Calculated properties

Formula  Space group  Case  Theory  Remark  Result  measured
ordered PtS0.5SeTe0.5  P21  atomically thin sheet, 2 monolayers  rVV10  doubtful  ionization potential 5.79 eV  -
scheelite-type barium molybdate  I41/a  Mn atom occupying a Mo lattice site (Mn_{Mo}), 1 out of 4  r²SCAN+rVV10  doubtful: it includes the strain energy of another functional's geometry  substitution energy 3.53 eV  -
Pt7Cu2  P-31m  neutral missing Cu atom (v_{Cu}), 27-atom supercell, Pt-rich conditions  r²SCAN+SOC  doubtful: it includes the strain energy of another functional's geometry  formation energy 0.83 eV  -
TiTaSi  P31m  -  r2SCAN meta-GGA  -  lattice constant a 6.766 Å; lattice constant c 3.551 Å  -
copper aluminate  I41/amd  In atom occupying a Cu lattice site (In_{Cu}), 1 out of 4  DFT (PBEsol)  -  density of states within about 0.4 eV of the Fermi level 0.383 states/eV per atom; spin polarisation near the Fermi level -68.38 %; net spin moment of the cell 1.998 μB; largest spin moment on one atom 0.510 μB  -
V2S  P4/nmm  neutral missing S atom (Va_{S}), 24-atom host supercell  HSE06+D3(BJ)  -  density of states within about 0.4 eV of the Fermi level 0.538 states/eV per atom  -
NpRu2Si2(1 0 0) surface  I4/mmm  thickness t = 4.1 Å  r2SCAN meta-GGA  -  density of states within about 0.2 eV of the Fermi level 0.926 states/eV per atom; spin polarisation near the Fermi level 32.18 %; largest spin moment on one atom 3.747 μB  -
Ruddlesden–Popper Ca3Mn2O7  Cmc21  Al atom occupying a Mn lattice site (Al_{Mn}), x_Al = 12.5%  TASK  not the ground state  theoretical widest gap near the Fermi level 0.370 eV; theoretical gap between filled and empty levels 0.000 eV  undoped Ca3Mn2O7 (Cmc21): band gap 1.29 eV (polycrystal, 295 K, diffuse reflectance)